Simulation summary

## tetragonal MnAuCs2Br6 in I4/mmm, (100)-oriented surface, 7.7 Å film
r²SCAN+rVV10 results
net magnetic moment: 0.40 μB per atom

## AgCd2TlS4 in I-42m, Te substituting for S, 1 in 16
GGA-PBEsol results
theoretical widest gap near the Fermi level: 0.354 eV
theoretical gap between filled and empty levels: 0.104 eV

## rhombohedral SnCdO3 in R-3c
GGA-PBEsol results
formation energy: -1.48 eV per atom

## rhombohedral Al2Ga4BP7 in R3m, neutral vacant gallium site (site 3 of 4), 56-atom cell, from the pure elements
LDA results
remark: doubtful: it includes the strain energy of another functional's geometry
formation energy: 4.25 eV

## tetragonal Ru5Zr4Y in P4/mmm, (101)-oriented surface, 9.6 Å film
HISS results
density of states within about 0.2 eV of the Fermi level: 0.255 states/eV per atom

## δ′-Ti2N, selenium dopant on a nitrogen site, 1 in 10
GGA-PBEsol results
substitution energy: 4.90 eV

## Sc3Cu2Al7 in C2/m, neutral Al vacancy (6-fold site), 36-atom cell, from the pure elements
r²SCAN-L results
remark: doubtful: it includes the strain energy of another functional's geometry
formation energy: 1.69 eV

## B20 NiSi, (001)-oriented surface, 4.5 Å film
GGA-PBEsol results
remark: doubtful
density of states within about 0.2 eV of the Fermi level: 0.434 states/eV per atom

## orthorhombic Bi2SrBa3S in Immm
HSE results
formation energy: -1.40 eV per atom

## rhombohedral Bi3Se4 in R-3m, zirconium dopant on a bismuth site (site 2 of 2), 1 in 12
HSE12s results
density of states within about 0.4 eV of the Fermi level: 0.450 states/eV per atom

## rhombohedral AlScCl6 in R3, freestanding sheet, 2 layers
LDA results
theoretical band gap: 3.65 eV

## tetragonal ordered BaIn2.5Ga1.5 in P-4m2, neutral native gallium interstitial, 30-atom cell
r²SCAN results
remark: doubtful: the result may have an error that comes from the set-up or the analysis
largest shift of a host atom: 1.805 Å

## rhombohedral NiMnCa3O6 in R-3c
r²SCAN-L results
remark: not the ground state
largest spin moment on one atom: 2.631 μB
lab value: ordered moment = 2.2 μB (for Mn, neutron powder diffraction)

## triclinic Hg2CdSeO6 in P-1, chlorine dopant on an oxygen site (site 1 of 6), 1 in 24
r²SCAN results
net spin moment of the cell: 1 μB
largest spin moment on one atom: 0.218 μB

## hexagonal Pt2SrSi in P6222, (11-20)-oriented surface, 4.1 Å film
HSE results
work function: 3.09 eV

## wurtzite ZnSe in P63mc, Re substituting for Zn, 1 in 24
vdW-DF-cx results
remark: doubtful: it includes the strain energy of another functional's geometry
substitution energy: 5.21 eV